First-principles data

r²SCAN gives CdHgS4Zn2 (I-42m) a static relative permittivity of 11.
PBEsol predicts that Cl4I2K2Te (I4/m) has an average volume per atom of 34 Å³/atom.
r²SCAN gives C4Hf2TaW (I4/mmm) a volumetric mass density of 13.92 g/cc, a nearest-neighbor distance averaged over all atoms of 2.241 Å, a unit-cell edge length a of 4.516 Å, a lattice constant c of 9.003 Å and a W-site bond length averaged over the 6 nearest neighbours of 2.265 Å.
optB86b-vdW gives In2GaAl2Sb5 (Imm2) a calculated band gap of 0.2 eV.
HSE06 gives Sr4Te3 (R-3m) (-2% uniaxial strain along [11-20]) a calculated band gap of 0.0 eV.
PBEsol+DMFT predicts that Al2FeMn (P4/mmm) has a largest paramagnetic-state d-shell local moment at long times of 2.268 Bohr magnetons and a largest instantaneous d-electron local moment of 2.749 Bohr magnetons.
SG4 predicts that KCuS (P-6m2) has a formation energy per atom of -0.6 eV atom⁻¹.
r²SCAN predicts that AgAu6Li (Cmmm) has a volumetric mass density of 15.83 g/cc, a nearest-neighbor distance averaged over all atoms of 2.845 Å, a unit-cell edge length a of 5.724 Å, a length of lattice vector b of 8.261 Å, a lattice constant c of 5.751 Å and an average distance between Ag and its 12 nearest neighbours of 2.894 Å.
r²SCAN predicts that HfIrLiSi (F-43m) has a hole effective mass mh* harmonically averaged over directions of 0.654 m_0.
MS-B86bl predicts that Ga2In2PSb3 (P3m1) (remark: doubtful: it includes the strain energy of another functional's geometry) has a formation energy per atom of -0.1 eV atom⁻¹.
AM05 gives γ-MoC (P-6m2) (+2% biaxial strain in the (10-10) plane) a calculated band gap of 0.0 eV. Experiment gives unstrained MoC (phase not stated) a band gap of 0 eV (a metal, no gap).
HSE06 predicts that PtZn2Si (P63/mmc) has an average volume per atom of 15 Å³/atom.
r2SCAN+rVV10 predicts that AsNaSn (P63mc) has a formation energy per atom of -0.4 eV atom⁻¹.
r²SCAN gives NaSbSe3 (C2/m) a hole effective mass mh* harmonically averaged over directions of 0.602 m_0.
vdW-DF-C09 gives ZrAuCd4 (P6/mmm) an average volume per atom of 20 Å³/atom.
r2SCAN+D3(BJ) gives AgHSe (Aem2) (ε_biax = +3% in the (100) plane, all other strains zero) a wavenumber of the lowest-lying optical phonon at the Brillouin zone centre (negative if imaginary) of 43.53 cm⁻¹.
EAM (force field) predicts that AlCo2Pt (I-4m2) has a wavenumber of the lowest-lying optical phonon at the Brillouin zone centre (negative if imaginary) of 135.8 cm⁻¹.
r2SCAN+D3(BJ) predicts that Al2Se5 (C2/m) (-1% strain applied along the [010] axis) has a unit-cell edge length a of 12.78 Å, a length of lattice vector b of 3.737 Å, a lattice constant c of 9.056 Å, a volumetric mass density of 4.295 g/cc, a nearest-neighbor distance averaged over all atoms of 2.408 Å and a min. Se–1NN distance of 2.334 Å.
r²SCAN predicts that LaLi2NaSb2 (P-3m1) has a calculated band gap of 0.6 eV.
r²SCAN gives MoSi2Ti5 (P-4m2) an average volume per atom of 15 Å³/atom.
r²SCAN gives bixbyite Ga2O3 (at a pressure of 4.5 GPa) a unit-cell edge length a of 9.202 Å, a volumetric mass density of 6.391 g/cc, a nearest-neighbor distance averaged over all atoms of 1.925 Å, a min. O–1NN distance of 1.920 Å, a maximum first-shell bond length around oxygen of 2.025 Å and a dilatation ΔV/V of -1.992 %. In experiments on Ga2O3 (Ia-3), a = 9.255 Å (film, X-ray diffraction). In experiments on Ga2O3 (α (corundum type), R-3c) at ambient pressure, the density is 6.4762 g/cm³ (297 K, X-ray density).
PBEsol predicts that NbO4V (Cmm2) has a net magnetization of 0.3 μB per atom.
r²SCAN gives cubic perovskite LiO3Ta an average volume per atom of 12 Å³/atom. When LiO3Ta (R3c) is measured, the volume is 10.56 Å³/atom (diffraction).
SevenNet-0 (machine-learned potential) predicts that In2ScTi5Ag4 (I4/mmm) (remark: doubtful: the cell and its end members may not have kept one structure) has an alloy formation enthalpy from the P4/mmm parent compounds InSc3Ag2 and InTi3Ag2 of 22.70 meV atom⁻¹.